Experimentally, unstrained SiO2 (P3221) has a highest zone-centre phonon of 1157 cm⁻¹ (1.5 K, infrared reflectivity fit).
Task: estimate the PET-MAD-S 1.6 (machine-learned potential) result for alpha-quartz SiO₂ ((0001) biaxial strain, ε = -2%) (remark: without LO-TO splitting).
Answer: top zone-centre optical mode 1116 cm⁻¹

Q: What does PET-OMat-S (machine-learned potential) give for In₄P₂AsSb in R3m (remark: without LO-TO splitting)?
A: The top zone-centre optical mode is 296 cm⁻¹.

Q: What does PBEsol give for CuAuSn₈ in C222 (remark: without LO-TO splitting)?
A: The top zone-centre optical mode is 156 cm⁻¹.

Q: What does SevenNet-l3i5 (machine-learned potential) give for Sr2H2ClBr in P4mm (remark: without LO-TO splitting)?
A: The top zone-centre optical mode is 1063 cm⁻¹.

Q: What does SevenNet-0 (machine-learned potential) give for Ba2CaPb3O9 in P-3m1 (remark: without LO-TO splitting)?
A: The top zone-centre optical mode is 611 cm⁻¹.

Task: estimate the PBEsol+D3(BJ) result for Al₃P₂As in P3m1 (remark: without LO-TO splitting).
Answer: top zone-centre optical mode 447 cm⁻¹

Task: estimate the WC result for Ga2PN in P-4m2 (at 2 GPa) (remark: without LO-TO splitting).
Answer: top zone-centre optical mode 500 cm⁻¹

Q: What does PET-OMAD-S (machine-learned potential) give for YAl₂N₃ in Immm (remark: without LO-TO splitting)?
A: The top zone-centre optical mode is 653 cm⁻¹.